First-principles data

[N12] Co₆Cu₂AgAl₆ (space group Fmmm): magnetization M = 0.4 μB/atom
[optPBE-vdW] WPdNi₂Ge₂ (space group P4mm), +3.38% [110]/[001] shear strain: DOS near EF (about ±0.2 eV) = 0.766 states/eV per atom
[PET-OMAD-S (machine-learned potential)] LiIn₅S₄Se₄ (space group P4̄2m), -2% axial strain in the [110] direction: mean atomic volume = 26 Å^3/atom
[rMS-RPBEl] L12 TaCo₃ (space group Pm3̄m), +1.5% axial strain in the [111] direction: mean atomic volume = 12 Å^3/atom; vs experimental value: unstrained TaCo3 (Pm-3m): volume = 12.36 Å³/atom (diffraction)